DFT results

Within r2SCAN meta-GGA, a neutral tungsten vacancy in O12 V1 W4 (I4/mmm, no. 139) (34-atom cell, from the pure elements) is found to have a formation energy of 2.45 eV. Within HSE06 hybrid DFT, a neutral antimony vacancy in Bi3 Sb1 Y4 (P2/c, no. 13) (32-atom cell) (remark: doubtful: the average over energy may be far from the value at the Fermi level itself, and can even change the other way) is found to have a density of states within about 0.4 eV of the Fermi level of 0.166 states/eV per atom. Within PET-OMat-S (machine-learned potential), Hg1 Se1 Sn2 Te2 (C2, no. 5) is found to have a volume of 30.2 Å³/atom. Within HSE06 hybrid DFT, boron at the mercury position in zinc blende mercury selenide (F-43m, no. 216) (25% B) is found to have a computed gap between filled and empty levels of 0.000 eV. Al1 Hf1 Pt1 (P-62m, no. 189) was studied in r2SCAN+SOC, where its volume equals 17.4 Å³/atom. Within r2SCAN meta-GGA, Ag1 F1 Sr1 Te1 (100) (P4/nmm, no. 129) (8.6 Å film) is found to have a computed band gap of 1.19 eV. Cd1 Hg1 Te5 Zn3 (11-20) (R3m, no. 160) (6.6 Å film) was studied in r2SCAN+D4, where its electron affinity equals 3.63 eV. Co1 Nd1 Sb2 (100) (P4/nmm, no. 129) (4.3 Å film) was studied in vdW-DF2 (remark: doubtful: the cells may be in different spin or electronic states, so their differences needn't come from the stated change), where its magnetic moment equals 0.74 μB/atom. Within SevenNet-l3i5 (machine-learned potential), bromine at the fluorine position in Cu1 F1 S1 Sr1 (P4/nmm, no. 129) (1 in 8) is found to have a substitution energy of 4.57 eV. Co1 Ta5 (100) (C2/m, no. 12) (4.8 Å film) was studied in GGA-PBEsol, where its magnetic moment equals 0.25 μB/atom. Within HSE06 hybrid DFT, a neutral phosphorus vacancy (site 2 of 2) in In5 P2 Sb3 (Cm, no. 8) (40-atom cell) is found to have a computed gap between filled and empty levels of 0.000 eV. A (11-20)-oriented surface of BaSiF6 (barium hexafluorosilicate) (R-3m, no. 166) (7.2 Å film) was studied in HSEsol+SOC, where its ionization potential equals 10.45 eV. Cd substituting for Ag (12-fold site) in Ag3Cu4 (I4/mmm) (1 in 15) was studied in r2SCAN meta-GGA, where its lattice constant a equals 2.845 Å, its lattice constant c equals 24.28 Å, its mean distance from the doped site to its 12 nearest neighbours equals 2.915 Å and its change in volume per atom equals 0.470 %. Within r2SCAN meta-GGA, Cu1 Fe2 Zr3 (P4/mmm, no. 123) is found to have a lattice constant a of 3.154 Å, a lattice constant c of 9.795 Å, a density of 7.653 g/cm³, a mean distance to the nearest neighbour of 2.750 Å and a mean distance from Zr to its 13 nearest neighbours of 2.916 Å. Within HSE06 hybrid DFT, Se4 Sn5 (010) (P2_1/c, no. 14) (8.5 Å film) (remark: doubtful: it includes the strain energy of another functional's geometry) is found to have a surface energy of 0.31 J/m2. Within r2SCAN meta-GGA, MoRu2Si (P4/mmm) is found to have a lattice constant a of 2.859 Å and a lattice constant c of 6.565 Å. A neutral rhodium vacancy (next to 2 Mo and 10 Rh) in Mo1 Rh7 (Fm-3m, no. 225) (32-atom cell) was studied in r2SCAN meta-GGA, where its mean outward shift of the defect site's first shell of neighbours equals -0.043 Å and its largest shift of a host atom equals 0.113 Å. Within r2SCAN meta-GGA, a neutral Sb interstitial in Nb2AlSb3 (P-4m2) (24-atom cell, from the pure elements) is found to have a formation energy of 6.27 eV. Within r2SCAN-L, neutral tin on the silver site in Ag1 Sb5 Sn4 (I4/mmm, no. 139) (50-atom cell) is found to have a density of states within about 0.4 eV of the Fermi level of 0.466 states/eV per atom. In experiments on BiTaO4 (P-1), the band gap is 2.77 eV (powder, UV-visible diffuse reflectance). Within PBE0, BiTaO4 (P-1) is found to have a computed widest gap near the Fermi level of 4.984 eV and a computed gap between filled and empty levels of 4.984 eV. Within HSE06 hybrid DFT, a (001)-oriented surface of MnSi2 (manganese disilicide) (I4/mmm, no. 139) (7.3 Å film) is found to have a density of states within about 0.2 eV of the Fermi level of 0.260 states/eV per atom, a spin polarisation near the Fermi level of -45.50 % and a largest spin moment on one atom of 2.828 μB. Iodine at the tellurium position in Cr1 Pd5 Te1 (P4/mmm, no. 123) (1 in 4) was studied in MGGAC (remark: not the ground state), where its density of states within about 0.4 eV of the Fermi level equals 0.751 states/eV per atom, its spin polarisation near the Fermi level equals 53.71 %, its net spin moment of the cell equals 16.04 μB and its largest spin moment on one atom equals 3.691 μB. Zinc at the arsenic position in As1 Co1 Sc2 (Amm2, no. 38) (1 in 6) was studied in GGA-PBEsol, where its substitution energy equals 2.33 eV. A neutral gold vacancy in Au1 Ca1 Ge1 Zn2 (I4mm, no. 107) (25-atom cell, from the pure elements) was studied in HSE06 hybrid DFT (remark: doubtful: it includes the strain energy of another functional's geometry), where its formation energy equals 1.60 eV.